DFT results

B2 MnNi; r2SCAN; unit-cell edge length a: 2.922 Å; mass density: 7.566 g cm⁻³; mean nearest-neighbor separation: 2.530 Å; avg. distance from Ni to its 8 NNs: 2.530 Å [experimental value: a = 2.97 Å (β, cubic, powder, precipitate isolated from aged Fe-Ni-Mn martensite, X-ray diffraction)]
Cl2CoF2Na2 [#12], S(Cl), site fraction 1/8; PBEsol; net spin magnetisation per cell: 12.99 μB; max. atomic spin moment m_s: 2.631 μB
Ni2Sc5Sn [#69], Ni(Sn)^0, 32-atom cell, μ_i = μ_i(pure element); r2SCAN; defect formation energy: 1.40 eV
GaNiRu2Sc4 [#166], Vac(Ga)^0, 32-atom cell, μ_i = μ_i(pure element); r2SCAN; defect formation energy: 1.70 eV
Pd2RuTa [#123], Nb(Ta), site fraction 1/8; r2SCAN; unit-cell edge length a: 3.828 Å; length of lattice vector c: 4.067 Å; average distance from the dopant site to its 12 nearest neighbors: 2.768 Å; volume change per atom: 0.038 %
Rh3In4 [R-3m]; optB88-vdW; electronic DOS in a window of about ±0.2 eV centered on the Fermi energy: 0.501 states/eV per atom
AuPd2Zr2 [#63], (001) surface, d_slab = 7.3 Å; HSE06; WF: 3.91 eV
Sr2Ta2O7 [Cmcm]; r2SCAN; unit-cell edge length a: 3.958 Å; length of lattice vector b: 27.32 Å; length of lattice vector c: 5.702 Å [experimental value: a = 3.938, b = 27.199, c = 5.693 Å (on the paper's own axes)]
Al4CoRhRu2 [#160], (11-20) surface, d_slab = 10.4 Å; LDA (remark: doubtful: it includes the strain energy of another functional's geometry); γ_surf: 2.62 J/m^2
SiTaTi, film with its surfaces parallel to the (100) planes, around 11 Å in thickness, indices relative to the ordered structure's axes; HSE06; WF: 4.07 eV
ZrTa2Ru4Ga [C2/m]; r2SCAN; unit-cell edge length a: 7.658 Å; length of lattice vector b: 4.421 Å; length of lattice vector c: 7.756 Å; mass density: 12.42 g cm⁻³; mean nearest-neighbor separation: 2.663 Å; avg. distance from Zr to its 8 NNs: 2.741 Å
Fe3Ni [#71]; PBEsol; ΔE_f: 0.04 eV/atom
Ge2Si2TaW [#123]; r2SCAN; ΔE_f: -0.17 eV/atom
Hf2S8SnV [#10], two-dimensional crystal, thickness of 2 layers; PBEsol+DMFT; largest screened d-shell local moment in the paramagnetic phase: 1.073 μB; maximum instantaneous local moment of a d shell: 1.854 μB; quasiparticle mass enhancement: 2.739
Cu2SiS3 [Fdd2], (010) surface, 16.5 Å film; HSE12s; computed lowest direct band-gap energy E_dir: 2.535 eV [experimental value: bulk Cu2SiS3 (Cc): band gap = 2.56 eV (powder)]
delafossite LaCuO2 [R-3m], Cr substituting for Cu, 1 in 8; mBEEF (remark: doubtful: differences from other cells or methods may come from unequal k-meshes, smearings or other settings); max. atomic spin moment m_s: 4.124 μB
SnGeBi4Se8 [Cm], sheet, 2 layers; PET-MAD-S 1.6+D3(BJ) (machine-learned potential); cleavage energy: 0.37 J/m^2
CoGeIr2Ni3Si5 [#25]; r2SCAN; optical reflectivity at a wavelength of 589 nm: 46.71 %; refractive index at 589 nm: 3.479; extinction coefficient k at 589 nm: 2.460; refractive index at 193 nm: 2.129; extinction coefficient k at 193 nm: 2.416
Y3Si2 [P4/mbm], neutral Y vacancy (6-fold site), 30-atom cell; LDA; electronic DOS in a window of about ±0.4 eV centered on the Fermi energy: 0.770 states/eV per atom
Cs4PtO4 [I4/m], (001) surface, 8.8 Å film; r2SCAN; γ_surf: 0.24 J/m^2
InNi6Ta [#123], Vac(Ni)^0 (next to 8 Ni and 4 Ta), 32 atoms/cell; HSE06 (remark: doubtful: the average over energy may be far from the value at the Fermi level itself, and can even change the other way); electronic DOS in a window of about ±0.4 eV centered on the Fermi energy: 0.189 states/eV per atom
Ni2Pt4TiZr5 [#6]; PBEsol (remark: doubtful: the cell and its end members may not have kept one structure); excess enthalpy over a mechanical mixture of P21/m Ti3Pt2Ni and P21/m Zr3Pt2Ni: 8.927 meV atom⁻¹
Al2CuHf2Ni3 [#156], (11-20) surface, d_slab = 6.1 Å; r2SCAN; WF: 4.56 eV
N2TeZr2 [#194], (11-20) surface, d_slab = 7.3 Å; PBEsol; γ_surf: 1.18 J/m^2
Cu2Mg3Rh [#164]; BEEF-vdW (remark: doubtful: it includes the strain energy of another functional's geometry); ΔE_f: -0.25 eV/atom
NaCu2CaYS4 [P-42m]; r2SCAN; ΔE_f: -1.21 eV/atom
H4CuBO4Cl [P4/n], neutral Cu vacancy, 44-atom cell; r²SCAN+D3(BJ); net spin magnetisation per cell: 5 μB; max. atomic spin moment m_s: 0.996 μB
Al5PSb4 [R3m]; PBEsol; computed band gap: 0.28 eV
Na2BeGeSe4 [I-4]; AM05; ΔE_f: -0.73 eV/atom
Al2In3NP4 [#8]; PBEsol; transverse acoustic velocity v_T in polycrystalline form: 3.064 km s⁻¹; elastic Debye temperature θ_D: 369.6 K
Sn5HgSe6 [C2/m], Bi substituting for Sn (site 1 of 3), 1 in 15; HSE12s; electronic DOS in a window of about ±0.4 eV centered on the Fermi energy: 0.185 states/eV per atom
Pd2Sc3 [#123]; r2SCAN; atomic volume: 19.4 Å³/atom